Calculated properties

* Y3MgN (Pm-3m, cubic): PBEsol formation energy per atom -0.79 eV atom⁻¹
* Rb4BaSrAg2 (P3m1, trigonal): r2SCAN formation energy per atom -0.10 eV atom⁻¹
* Pt4Ge3As2Se3 (R3, rhombohedral): r2SCAN (remark: without LO-TO splitting) highest phonon wavenumber at q = 0 (without LO–TO splitting) 275 cm^-1
* Ti3ZnC (Pm-3m): PBEsol mass density 5.25 g/cm³, N(E_F) 0.61 per eV per atom
* Cd2Mn3O8 (C2/m, monoclinic): r²SCAN+U (remark: the magnetic order is undecided) largest atomic magnetic moment 2.67 μB, μ_0M 0.72 T, ferromagnetic stabilization energy relative to the lowest competing magnetic order 0.0 meV per magnetic atom
* BaPtP (P213, cubic): r2SCAN solar absorptance of a flat surface 58 %, plasmonic figure of merit −ε′/ε″ at 633 nm 0.00, R(633 nm) 37 %, visible light transmittance of a film 10 nm thick 33 %, polarization contrast in reflectance at 633 nm 0 points
* Ca2BN2Cl (R-3m): HSE06 calculated lowest direct bandgap 4.58 eV [experiment: Ca2BN2Cl (Pnma): band gap = 3.99 eV (powder, diffuse reflectance)]
* Rb2CuTaS4 (Fddd, orthorhombic), temperature: 300, bands: hse06, carriers: holes, doping: 19: strained cells' levels (r²SCAN, without spin-orbit coupling) DP constant for holes 1.3 eV